Calculated properties

## FeGa$_3$ [P4$_2$/mnm, tetragonal], (001) surface plane, film thickness 6.6 Å
PBE results
remark: doubtful
E$_{vac}$ − E$_F$: 4.25 eV

## ZrTiSn$_2$S$_4$Se$_4$, nanosheet
PBEsol results
remark: doubtful
E$_{vac}$ − E$_F$: 5.73 eV

## HfZrSi2 [P21/c], (100) surface, 12.2 Å film
PBEsol results
E$_{vac}$ − E$_F$: 4.37 eV

## ordered PtGe$_{0.5}$Si$_{0.5}$, (010) thin film, approximately 12 Å thick, indexed in the unit cell of the ordered structure
optB88-vdW results
E$_{vac}$ − E$_F$: 4.89 eV

## β-FeB, (001) surface plane, film thickness 7.9 Å
r2SCAN results
remark: doubtful
E$_{vac}$ − E$_F$: 4.61 eV
observed: FeB (Pnma): work function 3.6 eV

## VPtNi [Pmmm, orthorhombic], (110) surface plane, film thickness 4.3 Å
PBE results
E$_{vac}$ − E$_F$: 4.71 eV

## RhPtAl$_2$ [P4/mmm, tetragonal], (110) surface plane, film thickness 11.0 Å
r2SCAN results
E$_{vac}$ − E$_F$: 4.88 eV

## CoNiSi$_2$ [Pmm2, orthorhombic], (110) surface plane, film thickness 8.6 Å
PBEsol results
E$_{vac}$ − E$_F$: 4.99 eV

## Hf$_2$NbN$_3$ [Immm, orthorhombic], (001) surface plane, film thickness 9.5 Å
PBE results
E$_{vac}$ − E$_F$: 3.04 eV

## WN, (10$\bar{1}$0) thin film, approx. thickness 8 Å, In instead of the outermost W
PBEsol results
E$_{vac}$ − E$_F$: 3.77 eV

## Co$_2$NiSi$_6$ [P$\bar{3}$m1, trigonal], (10$\bar{1}$0) surface plane, film thickness 13.0 Å
LDA results
E$_{vac}$ − E$_F$: 5.11 eV

## η-AuSn$_4$ [Ccce, orthorhombic], (001) surface plane, film thickness 6.6 Å
PBE results
E$_{vac}$ − E$_F$: 4.03 eV

## HfTaNbC$_3$ [Imm2, orthorhombic], (010) surface plane, film thickness 6.7 Å
r2SCAN results
E$_{vac}$ − E$_F$: 3.26 eV

## AgInSe$_2$ [P4/nmm, tetragonal], (100) surface plane, film thickness 5.9 Å
PBE+D3(BJ) results
E$_{vac}$ − E$_F$: 4.71 eV

## ZrNi, (010) film, about 15 Å thick, with Hf for the outermost Zr
PBEsol results
E$_{vac}$ − E$_F$: 3.94 eV

## CsCl-type PdAl, (110) surface plane, film thickness 10.9 Å
PBEsol results
E$_{vac}$ − E$_F$: 4.90 eV

## TaNbAsP [Imm2, orthorhombic], (010) surface plane, film thickness 8.5 Å
PW91 results
E$_{vac}$ − E$_F$: 4.65 eV

## PdNb2Se3S3, sheet
PBE results
remark: doubtful
E$_{vac}$ − E$_F$: 5.17 eV

## PtPdTe4 [P21/c], (001) surface, 13.3 Å film
PBE results
E$_{vac}$ − E$_F$: 4.07 eV

## TiNbGeSi$_3$ [C2, monoclinic], (100) surface plane, film thickness 4.2 Å
r2SCAN results
E$_{vac}$ − E$_F$: 4.44 eV

## TiTaN$_2$ [P$\bar{3}$m1, trigonal], (10$\bar{1}$0) surface plane, film thickness 12.7 Å
PBE results
E$_{vac}$ − E$_F$: 4.10 eV

## ordered Ba$_{0.1}$Sr$_{0.1}$Ca$_{0.8}$ [P4/m, tetragonal], (110) surface plane, film thickness 12.4 Å
LDA results
E$_{vac}$ − E$_F$: 1.60 eV

## TiPdSi$_2$ [P2$_1$/m, monoclinic], (100) surface plane, film thickness 9.7 Å
PBEsol results
E$_{vac}$ − E$_F$: 4.60 eV

## Ta$_3$GeSi$_5$ [C2, monoclinic], (001) surface plane, film thickness 6.6 Å
r2SCAN results
E$_{vac}$ − E$_F$: 4.25 eV

## VPdNi [Imm2, orthorhombic], (110) surface plane, film thickness 4.3 Å
PBE results
E$_{vac}$ − E$_F$: 4.69 eV

## HfMoP$_2$ [Imm2, orthorhombic], (010) surface plane, film thickness 6.8 Å
PBE results
E$_{vac}$ − E$_F$: 4.60 eV

## MgSc$_2$Ga$_2$ [P4/mbm, tetragonal], (100) surface plane, film thickness 10.8 Å
PBEsol results
E$_{vac}$ − E$_F$: 3.61 eV

## Mo [Im-3m], (110) surface, 6.6 Å film
r²SCAN+D3(BJ)-ATM results
E$_{vac}$ − E$_F$: 4.72 eV
observed: work function 4.95 eV ((110) face)

## TiSnSSe$_3$ [Pm, monoclinic], nanosheet, thickness of 2 layers
LDA results
E$_{vac}$ − E$_F$: 5.91 eV

## Co3B [Pnma], (010) surface, 9.8 Å film
LDA results
E$_{vac}$ − E$_F$: 4.10 eV

## η-Fe$_2$C, (001) surface plane, film thickness 4.2 Å
PBE results
E$_{vac}$ − E$_F$: 4.24 eV

## RuIr, (0001) thin film, t$_{film}$ ≈ 9 Å, surface ∥ parent {0001}_hex, Ag replacing the outermost Ir
PBEsol results
E$_{vac}$ − E$_F$: 4.64 eV